According to PBE0@PBE, Pb2SnI6 (space group P3m1, no. 156) ((0001)-plane biaxial strain: +4.5%) has a computed direct band gap of 3.311 eV.

At the LDA level, Al2GaP2As (space group P3m1, no. 156) shows a computed direct band gap of 1.482 eV.

At the HSE06 level, a freestanding sheet of Li3AlGa2S6 shows a computed direct band gap of 3.907 eV.

According to BLYP, CaCdZnS3 (space group P3m1) has a computed direct band gap of 1.474 eV.

According to GW (G0W0@PBE), RbBr (space group Pm-3m) (-2% biaxial strain in the (001) plane) has a computed direct band gap of 7.071 eV. In experiments on unstrained RbBr (Fm-3m), the band gap is 7.2 eV.

At the LDA level, ordered Cd0.5Hg0.5I2 (space group C2/m, no. 12) shows a computed direct band gap of 1.263 eV.

At the GW (G0W0@PBE) level, rutile hafnium dioxide ((001)-plane biaxial strain: -0.8%) shows a computed direct band gap of 5.815 eV. As measured, unstrained HfO2 (monoclinic, P21/c) has a smallest direct gap of 5.61 eV (powder, 300 K, diffuse reflectance).

According to PBE, Pb2HfSnO6 (space group Pmm2) has a computed direct band gap of 2.233 eV.

According to PBE0@PBE, ordered W0.75Mo0.25S0.25Se1.75 (space group P3m1, no. 156) ((0001)-plane biaxial strain: -1%) has a computed direct band gap of 2.547 eV.

According to PBE0@PBE, ordered CsPbBr1.5I1.5 (space group Cmmm, no. 65) has a computed direct band gap of 2.481 eV. Experimentally, CsPbBr1.5I1.5 (alloy, Pnma) has a band gap of 2.17 eV (film, 295 K, optical absorption).

According to HSE06, cubic lead titanium oxide (space group Pm-3m, no. 221) has a computed direct band gap of 2.651 eV.

According to GW (G0W0@PBE), gallium(III) phosphide has a computed direct band gap of 2.324 eV. Experiment gives it a smallest direct gap of 2.78 eV (298 K, at zone centre).

According to PBEsol, GaSc2N3 (space group P3m1, no. 156) has a computed direct band gap of 2.044 eV.

According to r²SCAN0, CuPt-ordered GaP0.5As0.5 (space group R3m, no. 160) (keeping the Al2PAs lattice) has a computed direct band gap of 2.694 eV. When GaP0.5As0.5 (alloy, F-43m) is measured, the smallest direct gap is 2.04 eV (polycrystal, 1e+17 carriers per cm³, 300 K, electroreflectance).

At the LAK level, α-caesium antimony chloride (space group P321, no. 150) (under 8 GPa) shows a computed direct band gap of 2.146 eV. Experiment gives Cs3Sb2Cl9 (orthorhombic beta phase, Pnma) at ambient pressure an optical gap of 2.86 eV (UV-vis absorption).

At the rSCAN level, KLuHf2O6 (space group Amm2, no. 38) (under 15 GPa) shows a computed direct band gap of 5.140 eV.

According to PBEsol, alpha-cristobalite SiO2 (space group P41212) (+2% uniaxial strain along [001], other dimensions held) has a computed direct band gap of 5.554 eV. Experimentally, unstrained SiO2 (P42/mnm) has an optical gap of 8.75 eV (single crystal, 290 K, optical absorption threshold).

According to PBE, cubic barium titanium oxide ((001)-plane biaxial strain: -4.5%) has a computed direct band gap of 1.788 eV. Measurements on unstrained BaTiO3 (Pm-3m) find a band gap of 3.41 eV (thermal gap from high-temperature equilibrium conductivity (above 600 C), conductivity minimum vs PO2).

At the HSE06@PBE level, tetragonal zirconium oxide sulfide (space group P4/nmm, no. 129) (uniaxial strain ε = +1% along [110]) shows a computed direct band gap of 1.807 eV.

According to rev-vdW-DF2, cubic potassium niobium oxide (uniaxial strain ε = -0.8% along [111]) has a computed direct band gap of 2.100 eV.

According to HSE06@PBE, tantalum dioxide chloride (space group P42/mmc, no. 131) (under 4.5 GPa) has a computed direct band gap of 2.316 eV.

At the HSE06 level, MgSiNSb (space group P3m1, no. 156) shows a computed direct band gap of 0.836 eV.

At the HSE06@PBE level, MgZn2O3 (space group P3m1) shows a computed direct band gap of 3.088 eV. Experiment gives MgZn2O3 (alloy, P63mc) a band gap of 3.99 eV (film, optical transmission).

According to HSE06@PBE, MgZnO2 (space group P-4m2) has a computed direct band gap of 3.598 eV. In the lab, MgZnO2 (alloy, P63mc) shows a band gap of 4.5 eV (film).

According to mBJ, ordered Sc0.5Al0.25In0.25N (space group Pmm2, no. 25) has a computed direct band gap of 2.425 eV.

According to HSE06@PBE, ordered Sn0.5Ge0.5Se (space group Pmc21, no. 26) ((001)-plane biaxial strain: +0.5%) has a computed direct band gap of 1.400 eV.

At the GFN1-xTB (tight binding) level, GeSi2 (space group C2/c, no. 15) ((001)-plane biaxial strain: -1.2%) shows a computed direct band gap of 0.517 eV.

According to HSE06, HfTi2O6 (space group C2, no. 5) has a computed direct band gap of 5.385 eV.

At the HSE06@PBE level, ordered GaP0.375As0.625 (space group P2, no. 3) (uniaxial strain ε = -1.5% along [100]) shows a computed direct band gap of 1.748 eV.

According to PW91, a freestanding sheet of lead dichloride (uniaxial Δa/a0 = -0.5%, with a the shortest lattice vector) has a computed direct band gap of 3.689 eV.

At the HSE06 level, Y2NClI2 (space group P-4m2, no. 115) shows a computed direct band gap of 1.458 eV.

At the PBE level, ordered AlP0.5As0.5 (space group R3m, no. 160) (uniaxial strain ε = -1.5% along [0001]) shows a computed direct band gap of 2.074 eV.